First-principles data

With DFT-PBE, we obtain for KAgS (I4/mmm, #139) a V/N of 34.9 Å3/atom.

Calculations on CsPO₃ (cesium metaphosphate) (P2₁2₁2₁, #19) with DD-r2SCANH with spin-orbit coupling yield an excess of the smallest direct bandgap over the fundamental bandgap at the DD-r2SCANH level of 0.03 eV.

In the lab, CrI2 (Cmc21) shows a volume of 33.43 Å³/atom (diffraction). With DFT-PBE, we obtain for CrI₂ (chromium(II) iodide) (Pmmn, #59) a V/N of 39.6 Å3/atom.

With r2SCAN+rVV10, we obtain for Na₃Mo₂Br₉ (P-62m, #189) a V/N of 27.8 Å3/atom.